Calculated properties

Compound & Space group & System & expt. & Functional & Remark & Result \\
\hline
InAl5N5Sb & P3m1 & - & - & PET-MAD-S 1.6 (machine-learned potential) & doubtful: it includes the strain energy of another functional's geometry & formation energy from the elements -1.25 eV atom⁻¹ \\
Ni2CuS6 & C2/m & - & - & DFT-LDA & doubtful: it includes the strain energy of another functional's geometry & formation energy from the elements -0.38 eV atom⁻¹ \\
GaAl2As3 & P3m1 & +3.6% biaxial strain in the (0001) plane, other dimensions held & - & MGGAC & - & hole conductivity effective mass (directional harmonic mean) 0.295 m_0 \\
HfTi3Si2C6 & P3m1 & - & - & MACE-MPA-0 (machine-learned potential) & - & V/N 12.7 Å^3/atom \\
MnCo4In5 & P4/mmm & - & - & PET-OMat-S (machine-learned potential) & - & bulk modulus B0 100 GPa \\
CuAu-type NiPt & - & +2.4% biaxial strain parallel to (100), zero out-of-plane strain & unstrained Ni0.5Pt0.5 (alloy, Fm-3m): ordered moment = 0.28 μB (for Ni, magnetic diffuse neutron scattering) & WC & - & DOS near EF (about ±0.2 eV) 1.567 states/eV per atom; mean carrier speed at the Fermi energy 3.057 10⁵ m/s; spin polarization P close to the Fermi level -49.54 %; maximum site-projected spin moment 0.719 μB \\
Ga3PAs2 & I-4m2 & fixed In3PAs2 cell & - & GGA-PBEsol & - & elastic modulus C44 33.62 GPa; Poisson's ratio (Voigt–Reuss–Hill average) -0.008; polycrystalline longitudinal sound velocity 3.956 km s⁻¹; polycrystalline transverse sound velocity 2.809 km s⁻¹; θD from the mean sound velocity 301.0 K \\
Hf3In2 & R-3m & at 2 GPa & - & LAK & - & computed band gap Eg 0.00 eV \\
In2Ga3AlAs6 & C222 & ε_biax = -1.5% in the (001) plane & - & GW (G0W0 from HSE06) & - & computed minimum direct energy gap 1.380 eV \\
Ca2Rh2Zn & Immm & - & - & HSE & - & computed band gap Eg 0.00 eV \\
Mn2FeCo & Imm2 & - & - & HSE & - & DOS near EF (about ±0.2 eV) 0.327 states/eV per atom; spin polarization P close to the Fermi level -41.61 %; maximum site-projected spin moment 3.618 μB \\
Ag3Au3In2 & C2 & - & - & r²SCAN & - & distance from indium to the closest atom in its first coordination shell 2.905 Å; distance from indium to the furthest atom in its first coordination sphere 3.006 Å \\
Cu3SbSe4 & I-42m & ε_biax = -1.5% in the (110) plane & - & DFT-LDA & - & DOS near EF (about ±0.2 eV) 0.303 states/eV per atom \\
AgSb2Br12 & P-1 & - & - & rVV10 & - & bulk modulus B0 19 GPa \\
Ag12Sn2BiSb & I4/mmm & - & - & MACE-MPA-0 (machine-learned potential) & - & formation energy from the elements 0.01 eV atom⁻¹ \\
C14 TaCo2 & P63/mmc & - & TaCo2 (Fd-3m): volume = 12.59 Å³/atom (diffraction) & EAM (force field) & - & V/N 13.0 Å^3/atom \\
C2As2F12N2Te4 & P21/c & at 2 gigapascals & - & HISS & doubtful & electron effective mass m* 1.87 m_0 \\
Ir7Sn & Fm-3m & - & - & GGA-PBEsol & - & formation energy from the elements 0.03 eV atom⁻¹ \\
K2PbSnGeS4 & Cm & on the lattice of K2PbSnGeSe4 & - & HSE & - & computed minimum direct energy gap 1.739 eV; 50th-percentile optical transition energy 4.736 eV \\
Sc3Co2Zn & P4/mmm & - & - & LDA (VWN)+SOC & not the ground state; doubtful & computed band gap Eg 0.00 eV \\
Ce2CuRuSi2 & P-4m2 & - & - & MACE-MPA-0 (machine-learned potential) & without LO-TO splitting & ω_max(Γ) 268 1/cm \\
pentacopper silicide (Cu5Si) & C2/m & - & - & PET-MAD-S 1.6 (machine-learned potential) & - & formation energy from the elements -0.04 eV atom⁻¹ \\
UIn3 & Pm-3m & - & ordered moment = 1 μB (for U) & GGA-PBEsol & not the ground state & elastic modulus C12 56.84 GPa; elastic modulus C44 55.38 GPa; maximum site-projected spin moment 2.244 μB; Poisson's ratio (Voigt–Reuss–Hill average) 0.260; polycrystalline longitudinal sound velocity 3.689 km s⁻¹; polycrystalline transverse sound velocity 2.101 km s⁻¹ \\
NaAuTe2 & C2/m & - & - & DFT-LDA & - & DOS near EF (about ±0.2 eV) 0.176 states/eV per atom; mean carrier speed at the Fermi energy 8.807 10⁵ m/s \\